Within SevenNet-0 (machine-learned potential), MgCd2S2Se (P3m1) is found to have a ΔH_f of -0.86 eV per atom. Within DFT (r2SCAN), Ag2TaNbO6 (R3) (+2.4% biaxial strain in the (11-20) plane, other dimensions held) is found to have an E_strained − E_unstrained of 14.14 meV/atom and a mean in-plane stress (negative in compression) of 7.116 GPa. hcp cobalt was studied in DFT (r2SCAN), where its bulk elastic modulus equals 219 GPa. Measurements on it find a bulk modulus of 191 GPa (298 K). ZrCoSi2 (P4/mmm) was studied in DFT (PBE), where its atomic volume equals 14.4 Å³/atom. Within r²SCANh, HfGe2SiO8 (Pm) (+0.8% biaxial strain in the (001) plane) is found to have a theoretical energy band gap of 3.41 eV. PbSi3 (P3m1) was studied in vdW-DF-C09, where its lowest zone-center optical phonon frequency (negative if imaginary) equals 45.49 cm-1. Within PBE0@PBE, 2H-SiC (P63mc) (-0.75% biaxial strain in the (0001) plane) is found to have a theoretical minimum direct band gap of 5.850 eV. When unstrained SiC (cubic, F-43m) is measured, the smallest direct gap is 6.0 eV (300 K). CeLaRu4 (F-43m) was studied in r²SCAN+rVV10 (remark: doubtful), where its average DOS within approximately ±0.2 eV of the Fermi level equals 0.869 states/eV per atom. gallium fluoride (GaF3) (R-3c) was studied in PET-OMAD-S (machine-learned potential), where its atomic volume equals 11.8 Å³/atom. As measured, it has a volume of 11.77 Å³/atom (293 K, diffraction). Within DFT (r2SCAN), γ-CuBr (F-43m) is found to have a CBM effective mass of 0.19 m_0. As measured, it has an electron mass of 0.2 m_e (zincblende). PbAl2HfO6 (R32) was studied in DFT (LDA), where its theoretical minimum direct band gap equals 3.046 eV. GeSi2O6 (C2) was studied in GW (G0W0@PBE), where its theoretical energy band gap equals 7.82 eV. Co2HfSi2 (I4/mmm) (+1.6% biaxial strain in the (001) plane, other dimensions held) was studied in DFT (r2SCAN), where its average DOS within approximately ±0.2 eV of the Fermi level equals 0.492 states/eV per atom. Within DFT (PBEsol), Au3Cu3Sn5Bi (P3m1) (+2.4% biaxial strain in the (0001) plane) is found to have an average DOS within approximately ±0.4 eV of the Fermi level of 0.377 states/eV per atom, an E_strained − E_unstrained of 11.07 meV/atom and a mean in-plane stress (negative in compression) of 3.566 GPa. YScAl2O6 (P21/c) was studied in DFT (PBEsol) (remark: without LO-TO splitting), where its highest phonon wavenumber at q = 0 (without LO–TO splitting) equals 814 cm-1. Ga5PAs2Sb2 (R3m) (at 6 GPa) was studied in DFT (PBE), where its dilatation ΔV/V equals -8.485 %.